{"compound": "monoclinic BeZnCd2S2Se2", "space_group": "Pm", "method": "AM05+U", "ε_∞ (isotropic average)": 6.303, "static refractive index n(0) averaged over directions": 2.511}
{"compound": "rhombohedral Ca2BiSbO6", "space_group": "R3", "method": "LDA", "ε_∞ (isotropic average)": 4.845, "static refractive index n(0) averaged over directions": 2.201, "birefringence Δn (n_e − n_o)": -0.006}
{"compound": "rhombohedral Cu3VSe3Te", "space_group": "R3m", "method": "PBEsol", "remark": "doubtful", "ε_∞ (isotropic average)": 9.763, "average κ_L at room temperature [W/(m K)]": 6.562, "phonon thermal conductivity κ_ph in the plane normal to c at room temperature [W/(m K)]": 6.457, "lattice thermal conductivity κ_L along c at room temperature [W/(m K)]": 6.771, "average lattice thermal conductivity of the isotopically pure crystal at room temperature [W/(m K)]": 6.708, "static refractive index n(0) averaged over directions": 3.124}
{"compound": "orthorhombic BaSrCaF6", "space_group": "Imm2", "method": "r2SCAN+D3(BJ)-ATM", "ε_∞ (isotropic average)": 2.231, "static refractive index n(0) averaged over directions": 1.494, "experimental value": "BaSrCaF6 (alloy, Fm-3m): refractive index = 1.4458 (at 1539 nm, prism critical-angle refractometry)"}
{"compound": "tetragonal RbNaBe2P2", "space_group": "P4mm", "method": "r2SCAN", "remark": "doubtful", "ε_∞ (isotropic average)": 6.662, "static refractive index n(0) averaged over directions": 2.581}
{"compound": "trigonal Sr3Al2MoO9", "space_group": "P-3m1", "method": "r2SCAN+D3(BJ)-ATM", "ε_∞ (isotropic average)": 4.603, "static refractive index n(0) averaged over directions": 2.145}
{"compound": "orthorhombic indium sulfide (In2S3)", "space_group": "Fddd", "method": "PBEsol", "remark": "doubtful", "ε_∞ (isotropic average)": 8.550, "static refractive index n(0) averaged over directions": 2.924, "experimental value": "In2S3 (I41/amd): electronic permittivity = 6.5; In2S3 (γ, P-3m1): refractive index = 2.84 (300 K, Sb-doped)"}
{"compound": "orthorhombic Na2HgBr2Cl2", "space_group": "Cmmm", "method": "PBEsol", "ε_∞ (isotropic average)": 3.461, "static refractive index n(0) averaged over directions": 1.860}
{"compound": "monoclinic Na4PdPtSe4", "space_group": "Cm", "method": "r2SCAN+D3(BJ)", "ε_∞ (isotropic average)": 6.977, "static refractive index n(0) averaged over directions": 2.641}
{"compound": "rhombohedral Na2Li2CaP2", "space_group": "R-3m", "system": "-2.4% [1-100] uniaxial strain", "method": "PBEsol", "remark": "doubtful", "ε_∞ (isotropic average)": 7.810, "static refractive index n(0) averaged over directions": 2.795}
{"compound": "tetragonal Tl2SeBr6", "space_group": "I4/m", "method": "PBEsol", "ε_∞ (isotropic average)": 6.441, "static refractive index n(0) averaged over directions": 2.538}
{"compound": "triclinic Na2YAgI5Br", "space_group": "P1", "method": "PBEsol", "ε_∞ (isotropic average)": 3.986, "static refractive index n(0) averaged over directions": 1.996}
{"compound": "hexagonal silica (SiO2)", "space_group": "P6322", "method": "LDA", "remark": "doubtful: the cells may differ in a second way, such as a distortion that only some of them made, so their differences needn't come from the stated change", "ε_∞ (isotropic average)": 2.169, "experimental value": "SiO2 (α-quartz, P3121): electronic permittivity = 2.4"}
{"compound": "tetragonal FrRb3Te2", "space_group": "P-4m2", "method": "PBEsol", "ε_∞ (isotropic average)": 3.660, "static refractive index n(0) averaged over directions": 1.913}
{"compound": "monoclinic CsAg2Cl2I", "space_group": "P21/m", "method": "r2SCAN", "ε_∞ (isotropic average)": 3.297, "static refractive index n(0) averaged over directions": 1.816}
{"compound": "orthorhombic Ti4Pt4Sn3Si", "space_group": "Pmm2", "method": "PBEsol", "remark": "doubtful", "ε_∞ (isotropic average)": 19.69, "average κ_L at room temperature [W/(m K)]": 13.72, "average lattice thermal conductivity of the isotopically pure crystal at room temperature [W/(m K)]": 13.93, "static refractive index n(0) averaged over directions": 4.437}